Calculations on InCu2Au (space group P-3m1) with DFT-PBEsol yield a K0 of 116 GPa. With DFT-PBEsol, we obtain for B2NP (space group I-42d) (+1% biaxial strain in the (110) plane) a K0 of 227 GPa. With PET-OMAD-S (machine-learned potential), we obtain for YAlN2 (space group P3m1) a K0 of 126 GPa. With PET-OMAD-S (machine-learned potential), we obtain for L12 LaTl3 (space group Pm-3m) a K0 of 48 GPa. With DFT-PBEsol, we obtain for Ru3YB2 (space group P6/mmm) a K0 of 242 GPa. Calculations on Ge2SiC (space group P-4m2) (biaxial ε∥ = -3%, (001) plane) with DFT-PBEsol yield a K0 of 130 GPa. Calculations on B4 ZnO (pressurized to 12 GPa) with DFT-PBEsol yield a K0 of 199 GPa. In experiments on ZnO (zincite, P63mc) at ambient pressure, the bulk modulus is 139.4 GPa (polycrystal, 298 K, adiabatic, 99% dense, ultrasonic interferometry). Calculations on ZrTiN (space group Pmn21) with PET-OMat-S (machine-learned potential) yield a K0 of 178 GPa. Calculations on Ir3Cu (space group Pm-3m) with DFT-PBEsol yield a K0 of 321 GPa. Calculations on PtAl4 (space group I4/mmm) with EAM (force field) yield a K0 of 104 GPa. With DFT-PBEsol, we obtain for wurtzite AlN (space group P63mc) (at 1.5 GPa) a K0 of 208 GPa. Experimentally, AlN (wurtzite, P63mc) at ambient pressure has a bulk modulus of 210 GPa (derived from measured elastic constants). With DFT-PBEsol, we obtain for ZB GaAs (-1.2% axial strain in the [110] direction) a K0 of 72 GPa. Measurements on unstrained GaAs (cubic, F-43m) find a bulk modulus of 75 GPa. Calculations on rocksalt KCl with DFT-PBEsol yield a K0 of 19 GPa. In the lab, it shows a bulk modulus of 17.4 GPa (NaCl structure, 298 K, adiabatic). Calculations on zincblende BeS (pressurized to 6 GPa) with DFT-PBEsol yield a K0 of 120 GPa. In the lab, BeS (F-43m) at ambient pressure shows a bulk modulus of 105 GPa. With PET-OMAD-S (machine-learned potential), we obtain for Li4ZnCd3As4 (space group P-43m) a K0 of 52 GPa. With DFT-PBEsol, we obtain for rocksalt CaSe (space group Fm-3m) (+3% axial strain in the [001] direction) a K0 of 48 GPa. In the lab, unstrained CaSe (Fm-3m) shows a bulk modulus of 51 GPa. With DFT-PBE, we obtain for rock-salt SnSe (space group Fm-3m) a K0 of 49 GPa. As measured, SnSe (alpha-SnSe, GeS type, orthorhombic Pnma) has a bulk modulus of 31.1 GPa (synchrotron powder XRD in DAC). Calculations on A15 Ta3Si (space group Pm-3n) with DFT-PBEsol yield a K0 of 212 GPa. Calculations on BaH2 (space group Fm-3m) with DFT (LDA) yield a K0 of 33 GPa. With rev-vdW-DF2, we obtain for WTe2 (space group R3m) a K0 of 40 GPa. With DFT-PBEsol, we obtain for zinc-blende BP (space group F-43m) (+2.25% shear strain between [110] and [001]) a K0 of 169 GPa. In experiments on unstrained BP (diamond-like, F-43m), the bulk modulus is 174 GPa. Calculations on CdTi3C (space group Pm-3m) with DFT (LDA) yield a K0 of 171 GPa. With DFT-PBE, we obtain for Ba (space group Fm-3m) a K0 of 8 GPa. Experimentally, Ba (bcc, Im-3m) has a bulk modulus of 9.76 GPa (293 K). With DFT-PBEsol, we obtain for body-centered cubic Na a K0 of 8 GPa. In the lab, it shows a bulk modulus of 6.967 GPa (bcc, 298 K, annealed).